First-principles data

r2SCAN predicts that Ga2AlSb2As in Imm2 has a volume of 26.8 Å³ per atom.
Measurements on BaSe3 (P-421m) find a volume of 28.15 Å³/atom (diffraction). LDA gives BaSe3 in P-42_1m a volume of 26.0 Å³ per atom.